First-principles data

| crystal | symmetry | case | expt. | method | volume [Å³ per atom] |
|---|---|---|---|---|---|
| monoclinic Ag2GeS3 | #9 | - | Ag2GeS3 (Cmc21): volume 22.06 Å³/atom (diffraction) | GGA-PBEsol | 21.5 |
| MoSb | P-6m2 | - | - | LDA | 19.1 |
| In2TeS | Fmmm | +0.8% biaxial strain in the (001) plane | - | PET-MAD-S 1.6 (machine-learned potential) | 30.2 |
| trigonal HfZrSnS6 | #156 | +2% (0001) biaxial strain | - | PBE+D3(BJ) | 22.6 |
| orthorhombic Fe3Co5 | #25 | -0.8% (010) biaxial strain | - | MEAM (force field) | 11.3 |
| tetragonal Zr2CN | #99 | - | - | PET-OMAD-S (machine-learned potential) | 12.2 |
| hexagonal LaFeNi4 | #187 | - | - | CHGNet 0.3.0 (machine-learned potential) | 14.5 |
| tetragonal WMoO6 | #123 | 5 GPa | - | r²SCAN | 13.5 |
| orthorhombic SbB3N4 | #44 | - | - | optB88-vdW | 13.4 |
| tetragonal HgAl2S4 | #82 | 2 GPa | HgAl2S4 (I-4) at ambient pressure: volume 22.07 Å³/atom (diffraction) | optB88-vdW | 21.9 |
| MnSiN2 | Pna21 | +1.2% biaxial strain in the (001) plane | unstrained MnSiN2 (Pna21): volume 10.83 Å³/atom (diffraction) | SevenNet-0 (machine-learned potential) | 11.3 |
| high quartz (silicon(IV) oxide) | - | - | volume 13.23 Å³/atom (diffraction) | WC | 13.9 |